DFT results

compound & symmetry & method & remark & enthalpy of formation [eV atom⁻¹] & experiment \\
\hline
BaMg2Cu2 & I4/mmm & MACE-MPA-0 (machine-learned potential) & - & -0.05 & - \\
AuSeH & P-1, no. 2 & SCAN & doubtful: it includes the strain energy of another functional's geometry & -0.09 & - \\
ICl & P21/c & rVV10 & - & -0.53 & formation enthalpy -8.44 kcal/mol (α, 298 K) \\
Zr3W3Ge2Si & P-62m, no. 189 & DFT-r2SCAN & - & -0.49 & - \\
MgHg3S2Te2 & Amm2, no. 38 & DFT-PBEsol & - & -0.37 & - \\
Al5P2As2Sb & R3m, no. 160 & DFT-r2SCAN & - & -0.56 & - \\
TaAuPtPd & I-4m2, no. 119 & DFT-r2SCAN & - & -0.39 & - \\
HfPt2Si2 & I4/mmm, no. 139 & TM & - & -0.79 & - \\
TaTiMoS6 & P3m1 & MS-B86bl & doubtful: it includes the strain energy of another functional's geometry & -0.92 & - \\
BaV2O6 & Pbam, no. 55 & DFT-PBEsol & - & -2.60 & BaV2O6 (C222): formation enthalpy -2280 kJ/mol, or -2.63 eV/atom (298 K, thermochemical tables) \\
SrCaMgP2 & Cmc21, no. 36 & r²SCAN+D3(BJ)-ATM & doubtful: it includes the strain energy of another functional's geometry & -1.29 & - \\
SrAgBi & I41md & DFT-r2SCAN & - & -0.63 & - \\
CaReF6 & R-3, no. 148 & DFT-r2SCAN & - & -3.06 & - \\
NaLa2TaS6 & P21/c, no. 14 & BEEF-vdW & doubtful: it includes the strain energy of another functional's geometry & -1.72 & - \\
Cu2HgIn2Se3S2 & Cm, no. 8 & SCAN & doubtful: it includes the strain energy of another functional's geometry & -0.49 & - \\
Cu3Si & Pmmm & r²SCAN-L & doubtful: it includes the strain energy of another functional's geometry & 0.07 & Cu3Si (phase not stated): formation enthalpy -13.6 kJ/mol \\